Calculated properties

[r2SCAN meta-GGA] Ag2VO2(AsO4) (P-1): cell volume per atom = 13.1 Å³ per atom
[r2SCAN meta-GGA] Fe6Ga (R-3m): cell volume per atom = 11.9 Å³ per atom
[r2SCAN meta-GGA] Nd6Pd13Zn4 (Im-3m): cell volume per atom = 19.3 Å³ per atom
[r2SCAN+rVV10] Nb5S4 (I4/m): cell volume per atom = 17.1 Å³ per atom
[r2SCAN+rVV10] NaNdS2 (R-3m): cell volume per atom = 24.0 Å³ per atom
[r2SCAN+rVV10] PrAgAsP (Pnma): cell volume per atom = 21.1 Å³ per atom
[r2SCAN meta-GGA] YFeGa (Imma): cell volume per atom = 18.1 Å³ per atom
[r2SCAN meta-GGA] CaGaF5 (C2/c): cell volume per atom = 14.0 Å³ per atom
[r2SCAN+rVV10] CaPbTe2 (R-3m): cell volume per atom = 33.4 Å³ per atom
[r2SCAN+U] tetragonal spinel zinc manganite: cell volume per atom = 10.8 Å³ per atom; vs experiment: volume = 10.80 Å³/atom (diffraction)
[r2SCAN meta-GGA] CaGd4O7 (C2/m): cell volume per atom = 14.4 Å³ per atom
[r2SCAN meta-GGA] Ba2CaSeO6 (Fm-3m): cell volume per atom = 13.8 Å³ per atom